Computed values

At the DFT-r2SCAN level, cubic ZnPo (F-43m) shows an average volume per atom of 31.6 Å^3/atom. As measured, ZnPo (F-43m) has a volume of 31.39 Å³/atom (diffraction).
At the the study of adsorption in BEEF-vdW (on RPBE's structures) level, the (100) surface of TiW7 (P4/mmm) shows a standard deviation of the hydrogen adsorption energy over the BEEF-vdW ensemble of 0.05 eV.
At the DFT-PBEsol level, orthorhombic V6Si5 (Ibam) shows an average volume per atom of 12.7 Å^3/atom. As measured, V6Si5 (Ibam) has a volume of 13.22 Å³/atom (diffraction).
According to r²SCAN+rVV10, FeGa11Se30 (P1) has a mass density of 5.04 g/cc, an energy relative to competing phases of 38 meV atom⁻¹ and an atomization energy per atom of 3.28 eV/atom.